Calculated properties

Q: What does GFN1-xTB (tight binding) give for As replacing Si (site 6 of 7) in Ge3Si7 (Cm, no. 8) (substitution level 1/21)?
A: The calculated widest gap near the Fermi level is 0.452 eV and the calculated gap between filled and empty levels is 0.000 eV.
Experimentally, Si0.7Ge0.3 (alloy, amorphous) has an optical gap of 1.5 eV (film, hydrogenated (a-SiGe:H), Tauc plot).

Q: What does PBE+U give for tetragonal PbTiO3?
A: The calculated widest gap near the Fermi level is 2.288 eV and the calculated gap between filled and empty levels is 2.288 eV.

Q: What does DFT-PBEsol give for a neutral O vacancy (site 5 of 6) in gallium aluminum oxide (Ga3AlO6) (Cm, no. 8) (30 atoms per supercell)?
A: The calculated widest gap near the Fermi level is 2.159 eV and the calculated gap between filled and empty levels is 2.159 eV.
Measurements on Al0.5Ga1.5O3 (alloy, monoclinic beta, C2/m) find a band gap of 5.15 eV (film, XPS energy loss onset).

Q: What does DFT-HSE06 give for In4AsP3 (P-43m, no. 215)?
A: The calculated widest gap near the Fermi level is 1.110 eV and the calculated gap between filled and empty levels is 1.110 eV.